{"formula": "UBa₂Na₂O₂S₄", "sg": "#2", "xc": "r²SCAN", "r2SCAN gap without the coupling [eV]": 1.43}
{"formula": "Zn₄AsNBr₂", "sg": "#82", "xc": "r²SCAN", "r2SCAN gap without the coupling [eV]": 1.67}
{"formula": "ZnAg₂SiO₄", "sg": "#7", "xc": "r²SCAN", "r2SCAN gap without the coupling [eV]": 1.05}
{"formula": "GaBr₃ (gallium(III) bromide)", "sg": "#14", "xc": "r²SCAN", "r2SCAN gap without the coupling [eV]": 3.72}
{"formula": "C₁₃H₁₄MnNO₃", "sg": "#5", "xc": "r²SCAN", "r2SCAN gap without the coupling [eV]": 3.61}
{"formula": "ZnGa₂S₄ (zinc thiogallate)", "sg": "#111", "xc": "r²SCAN", "r2SCAN gap without the coupling [eV]": 2.54}
{"formula": "rubidium lithium yttrium bromide (RbLi₂YBr₆)", "sg": "#146", "xc": "r²SCAN", "r2SCAN gap without the coupling [eV]": 4.76}
{"formula": "C₁₄H₁₆N₄S₂Si", "sg": "#2", "xc": "r²SCAN", "r2SCAN gap without the coupling [eV]": 2.66}
{"formula": "ZrW2O8", "sg": "Pmn21", "xc": "r²SCAN", "r2SCAN gap without the coupling [eV]": 3.92, "measured": "ZrW2O8 (P213): band gap = 4.0 eV"}
{"formula": "Sr₂B₂O₅ (strontium pyroborate)", "sg": "#2", "xc": "r²SCAN", "r2SCAN gap without the coupling [eV]": 4.61}
{"formula": "CaScO₅As", "sg": "#15", "xc": "r²SCAN", "r2SCAN gap without the coupling [eV]": 3.68}
{"formula": "LaB₃F₁₂", "sg": "#176", "xc": "r²SCAN", "r2SCAN gap without the coupling [eV]": 6.37}
{"formula": "C₄H₁₂GaNO", "sg": "#14", "xc": "r²SCAN", "r2SCAN gap without the coupling [eV]": 4.94}
{"formula": "V2O3(SO4)2", "sg": "P21/c", "xc": "r²SCAN", "r2SCAN gap without the coupling [eV]": 2.51}
{"formula": "CsV₂O₁₃I₃", "sg": "#46", "xc": "r²SCAN", "r2SCAN gap without the coupling [eV]": 1.78}
{"formula": "C₈H₇NO₆", "sg": "#11", "xc": "r²SCAN", "r2SCAN gap without the coupling [eV]": 3.00}
{"formula": "yttrium bismuth telluride (YBiTe₃)", "sg": "#160", "xc": "r²SCAN", "r2SCAN gap without the coupling [eV]": 1.27}
{"formula": "AgBiW2O8", "sg": "C2/m", "xc": "r²SCAN", "r2SCAN gap without the coupling [eV]": 2.92}
{"formula": "CaB₂S₄", "sg": "#9", "xc": "r²SCAN", "r2SCAN gap without the coupling [eV]": 2.90}
{"formula": "Cs2CdZnP2", "sg": "Ibam", "xc": "r²SCAN", "r2SCAN gap without the coupling [eV]": 0.51}
{"formula": "SnBa₃TeS₄", "sg": "#63", "xc": "r²SCAN", "r2SCAN gap without the coupling [eV]": 2.23}
{"formula": "FrLiWO4", "sg": "I-4", "xc": "r²SCAN", "r2SCAN gap without the coupling [eV]": 5.00}
{"formula": "C₁₇H₁₀BrNO₄", "sg": "#4", "xc": "r²SCAN", "r2SCAN gap without the coupling [eV]": 2.60}
{"formula": "magnesium zinc tin fluoride (MgZnSnF₆)", "sg": "#149", "xc": "r²SCAN", "r2SCAN gap without the coupling [eV]": 4.05}
{"formula": "Ga₃CuP₂Se₂", "sg": "#115", "xc": "r²SCAN", "r2SCAN gap without the coupling [eV]": 0.85}
{"formula": "La₃O₇P", "sg": "#12", "xc": "r²SCAN", "r2SCAN gap without the coupling [eV]": 4.51}
{"formula": "C8H8ClCuN2", "sg": "P-1", "xc": "r²SCAN", "r2SCAN gap without the coupling [eV]": 3.08}
{"formula": "Cs2PbO3", "sg": "Cmcm", "xc": "r²SCAN", "r2SCAN gap without the coupling [eV]": 2.05}
{"formula": "cadmium tin fluoride (CdSnF₆)", "sg": "#148", "xc": "r²SCAN", "r2SCAN gap without the coupling [eV]": 4.89}
{"formula": "scandium tungsten nitride (ScWN₃)", "sg": "#11", "xc": "r²SCAN", "r2SCAN gap without the coupling [eV]": 1.47}
{"formula": "potassium silver phosphide (K₃Ag₃P₂)", "sg": "#166", "xc": "r²SCAN", "r2SCAN gap without the coupling [eV]": 1.37}
{"formula": "yttrium hafnium oxide (Y₂HfO₅)", "sg": "#14", "xc": "r²SCAN", "r2SCAN gap without the coupling [eV]": 4.67}